First-principles data

With DFT-r2SCAN, we obtain for CaTa2O6 (P-31m, #162) a mass density of 6.92 g/cm^3, an energy relative to competing phases of 45 meV per atom and an E_coh of 7.11 eV atom⁻¹.

Calculations on RbGeBr3 (R3c) with HSE06+D3 yield a total magnetic moment per atom of 0.00 μ_B/atom.

Calculations on AgBiI4 (P4122) with r2SCAN+rVV10 yield a bulk modulus B of 16 GPa.

Calculations on CsRbAuTl2In4 (I4mm, #107) with r2SCAN+rVV10 yield a formation energy per atom of -0.23 eV atom⁻¹.

Calculations on the (021) surface of Na5WSbSe8 (C2) with r2SCAN+rVV10 yield an E_surf of 0.26 J m-2.

With DFT-r2SCAN, we obtain for GeWO4 (P2_13, #198) a shear modulus of 14 GPa and a modulus of elasticity of 31 GPa.

With DFT-r2SCAN, we obtain for BeZnGe2As4 (I-4) a mass density of 5.09 g/cm^3, an energy relative to competing phases of 9 meV per atom and an E_coh of 3.28 eV atom⁻¹.

Calculations on Sr2Lu4Si9CN16 (Cm) with DFT-r2SCAN yield a V/N of 12.3 A^3/atom.

Calculations on Li2WO4·H2O (Cc, #9) with DFT-r2SCAN yield a mass density of 3.77 g/cm^3, an energy relative to competing phases of 29 meV per atom and an E_coh of 4.98 eV atom⁻¹.

Calculations on Al2V4O13 (C2/m, #12) with DFT-HSE06 yield a theoretical smallest direct band-gap energy Eg,dir of 2.53 eV, a mass density of 3.54 g/cm^3 and an energy relative to competing phases of 37 meV per atom.

When RbCaF3 (Pm-3m) is measured, the bulk modulus is 50 GPa (295 K, high-pressure neutron powder diffraction). With DFT-r2SCAN, we obtain for cubic perovskite RbCaF3 a bulk modulus B of 55 GPa.

Calculations on Y2BeAl2O7 (P-42_1m, #113) with DFT-r2SCAN yield a mass density of 4.24 g/cm^3, an energy relative to competing phases of 92 meV per atom and an E_coh of 6.70 eV atom⁻¹.

With DFT-r2SCAN, we obtain for the Sc2HfTaOs4 (11-23) surface (R-3m, #166) a WF of 3.84 eV.

With DFT-r2SCAN, we obtain for the (001) surface of Zr2CuSb3 (P-4m2) an E_surf of 0.68 J m-2.

Calculations on BaHfBi (I4/mmm, #139) with r2SCAN+rVV10 yield a shear modulus of 15 GPa and a modulus of elasticity of 37 GPa.

With DFT-r2SCAN, we obtain for the neutral O vacancy (V_O) in pyrochlore Bi2Ru2O7 a total magnetic moment change ΔM upon vacancy formation of 0.01 μB.

With r2SCAN+rVV10, we obtain for NaWS4 (P2, #3) a V/N of 22.3 A^3/atom.

With DFT-r2SCAN, we obtain for the (112) surface of ScGaO3 (Pnma) an E_surf of 1.39 J m-2.

Calculations on MgZnO2 (R-3m, #166) with DFT-r2SCAN yield a formation energy per atom of -2.25 eV atom⁻¹.

Calculations on the Li4Ta3Mo4Re3N16 (101) surface (Amm2, #38) with DFT-PBEsol (remark: may be polar) yield an E_surf of 2.32 J m-2.

Calculations on johachidolite (CaAlB3O7) with HSE06 with spin-orbit coupling where it matters, over all directions yield an average electron effective mass of 0.85 mₑ.

Calculations on KW3Te3 (Pnma, #62) with r2SCAN+rVV10 yield a V/N of 28.0 A^3/atom.

With DFT-r2SCAN, we obtain for Pd3Zn23 (Pm, #6) a mass density of 8.32 g/cm^3, an energy relative to competing phases of 16 meV per atom, an E_coh of 1.95 eV atom⁻¹ and a density of states at the Fermi level of 0.22 per eV per atom.

With r2SCAN+rVV10, we obtain for the LiCdZnTe3 (11-23) surface (P-3m1, #164) an E_surf of 0.29 J m-2.

Calculations on Mg5Ag4Ga2 (Pbam, #55) with DFT-r2SCAN yield a shear modulus of 29 GPa and a modulus of elasticity of 77 GPa.

Calculations on the LiRhCdSn (110) surface (F-43m, #216) with DFT-r2SCAN (remark: on (110), nearest to Rh) yield a r2SCAN activation energy for H2 dissociation from the gas phase of 0.11 eV.

With RPBE, we obtain for the L21 Pd2MnIn (110) surface (slab: large) a H adsorption energy (RPBE) of -0.21 eV, a *CO adsorption energy ΔE from RPBE of -0.69 eV and a H adsorption energy minus CO adsorption energy (RPBE) of 0.49 eV.

With the study of adsorption in BEEF-vdW (on RPBE's structures), we obtain for the RhIr2S4 (100) surface (C2/m, #12) (slab: large) a standard deviation σ_BEEF of the binding energy of adsorbed OH of 0.11 eV, a standard deviation σ_BEEF of the binding energy of adsorbed OOH of 0.37 eV and a Bayesian error estimate σ for the difference in OH and OOH adsorption energies (BEEF-vdW) of 0.33 eV.

Calculations on CsLa5Ge2Te4 (P-3m1) with DFT-r2SCAN yield a shear modulus of 22 GPa and a modulus of elasticity of 56 GPa.

Calculations on the NiAs-type PtBi (11-20) surface with DFT-r2SCAN yield a WF of 4.36 eV.

With r2SCAN+rVV10, we obtain for SrO (Pm-3m, #221) a total magnetic moment per atom of 0.00 μ_B/atom.

With DFT-r2SCAN, we obtain for AlHfF7 (Pnma) a V/N of 12.2 A^3/atom.